First-principles data

| crystal | symmetry | method | volume [Å³/atom] | experiment |
|---|---|---|---|---|
| intermetallic BaNi2Al9 | P6/mmm | r2SCAN meta-GGA | 17.8 | - |
| NaBaSc(BO3)2 | R-3 | r2SCAN meta-GGA | 12.5 | - |
| lead titanium vanadium oxide (PbTiV2O8) | Cc | r2SCAN meta-GGA | 14.6 | - |
| potassium silver barium chloride (KAgBaCl4) | P21/m | r²SCAN+rVV10 | 28.7 | - |
| Cs4VTe4 | P42/nmc | r²SCAN+rVV10 | 48.3 | - |
| copper magnesium oxide (Cu11Mg4O15) | Pmm2 | r²SCAN+U | 9.9 | - |
| intermetallic HoCuPb | P63/mmc | r2SCAN meta-GGA | 22.1 | - |
| CeOI | P4/nmm | r²SCAN+rVV10 | 25.6 | - |
| chromium nickel phosphide (CrNiP2) | Pmc21 | r2SCAN meta-GGA | 12.3 | - |
| intermetallic Ca6Co2Sn7 | C2/m | r2SCAN meta-GGA | 26.6 | - |
| cesium potassium tungsten selenide (CsKWSe4) | P21/m | r²SCAN+rVV10 | 33.5 | - |
| sodium thallium mercury chloride (NaTl2HgCl5) | Cmc21 | r²SCAN+rVV10 | 27.1 | - |
| nickel ruthenium telluride (Ni8RuTe8) | Fm-3m | r2SCAN meta-GGA | 20.2 | - |
| intermetallic Pd2AgBi | Fm-3m | r2SCAN meta-GGA | 18.2 | - |
| lithium strontium ruthenium oxide (LiSr6Ru2O12) | C2/m | r2SCAN meta-GGA | 13.6 | - |
| intermetallic Y3MgRh8 | R3m | r2SCAN meta-GGA | 17.2 | - |
| Sr5Ga2Bi6 | Pbam | r²SCAN+rVV10 | 34.3 | - |
| Sc8C3O4N | R-3m | r2SCAN meta-GGA | 11.7 | - |
| Rb2CuBrF6 | I4/mmm | r2SCAN meta-GGA | 18.2 | - |
| intermetallic In4Sn5Bi | P4/mmm | r2SCAN meta-GGA | 27.4 | - |
| Na3Tm2BiSe6 | C2/m | r²SCAN+rVV10 | 25.1 | - |
| YNiRh4Ga2 | P4/mmm | r2SCAN meta-GGA | 14.7 | - |
| C10H16Cl3N5Os | C2/c | r²SCAN+rVV10 | 10.5 | - |
| copper selenide (Cu9Se8) | R3m | r2SCAN meta-GGA | 19.5 | - |
| intermetallic Ca8IrIn2 | C2/m | r2SCAN meta-GGA | 31.1 | - |
| cesium neptunium oxide (CsNp3O9) | P6/mmm | r2SCAN meta-GGA | 17.5 | - |
| Tl3ScF6 | Fm-3m | r2SCAN meta-GGA | 19.5 | - |
| intermetallic VNi9Al2 | P4/mmm | r2SCAN meta-GGA | 10.9 | - |
| rubidium thallium uranium sulfide (RbTl3U2S6) | C2/m | r²SCAN+rVV10 | 28.4 | - |
| tantalum vanadium carbide (TaV2C2) | R-3m | r2SCAN meta-GGA | 11.1 | - |
| intermetallic CeCd | P4/mmm | r2SCAN meta-GGA | 29.3 | CeCd (Pm-3m): volume 28.76 Å³/atom (diffraction) |
| TiV2Al3 | Cmmm | r2SCAN meta-GGA | 15.2 | - |